DFT results

Within r2SCAN, ScGdCuO4 (Cmcm) is found to have a magnetic moment per atom of 1.00 μ_B/atom. Al1 Co1 Cu1 Pt1 (P4mm, no. 99) was studied in PBE, where its magnetic moment per atom equals 0.27 μ_B/atom. B2 Fe2 Y1 (I4/mmm, no. 139) was studied in PBE, where its magnetic moment per atom equals 0.26 μ_B/atom. Within PBEsol, Co5 Cu3 (Fmm2, no. 42) is found to have a magnetic moment per atom of 1.01 μ_B/atom. Within PBE, Cd1 Mn1 Te2 (Cm, no. 8) (+0.75% biaxial strain in the (001) plane) is found to have a magnetic moment per atom of 0.00 μ_B/atom. Co4 Fe2 Pb1 Si1 (R-3m, no. 166) (+0.5% biaxial strain in the (0001) plane) was studied in RPBE, where its magnetic moment per atom equals 1.24 μ_B/atom. Within PBE, Fe2PBr (R-3m) (at 3 GPa) is found to have a magnetic moment per atom of 0.51 μ_B/atom. Within optB86b-vdW, Co1 Fe2 O4 (Fd-3m, no. 227) (at 10 GPa) is found to have a magnetic moment per atom of 0.71 μ_B/atom. When Co1 Fe2 O4 (inverse spinel, Fd-3m) at ambient pressure is measured, the saturation moment per atom is 0.529 μB (extrapolated to 0 K). Within WC, Ge1 Hf1 Mn1 (P-62m, no. 189) (+1.5% uniaxial strain along [0001], other dimensions held) (remark: doubtful: the result may owe much to the strain of another method's geometry) is found to have a magnetic moment per atom of 0.60 μ_B/atom. O6 Ru1 Sn1 Sr2 (I4/m, no. 87) (+4.5% uniaxial strain along [110]) was studied in PBEsol, where its magnetic moment per atom equals 0.20 μ_B/atom. Within PBEsol, Co1 Mn2 Ni4 Pt1 (Pmm2, no. 25) is found to have a magnetic moment per atom of 1.11 μ_B/atom. face-centered cubic Ni was studied in PBEsol, where its magnetic moment per atom equals 0.66 μ_B/atom. In the lab, Ni (Fm-3m) shows a saturation moment per atom of 0.616 μB. Within optB86b-vdW+U, CdMn3Se4 (P3m1) is found to have a magnetic moment per atom of 1.88 μ_B/atom. Cu3Au-type PtNi3 (at 2 GPa) was studied in TPSS, where its magnetic moment per atom equals 0.62 μ_B/atom. Experimentally, PtNi3 (Cu3Au type (L1_2), ordered, Pm-3m) at ambient pressure has a saturation moment per atom of 0.38 μB (annealed, ordered; extrapolated to 0 K). Within PBEsol, Ca1 Fe1 Nb1 O6 Sr1 (F-43m, no. 216) (remark: doubtful: the run may have ended in a false, metastable or unconverged electronic or spin state) is found to have a magnetic moment per atom of 0.33 μ_B/atom. Within optB86b-vdW, bcc Co is found to have a magnetic moment per atom of 1.68 μ_B/atom. As measured, it has a saturation moment per atom of 1.41 μB (bcc).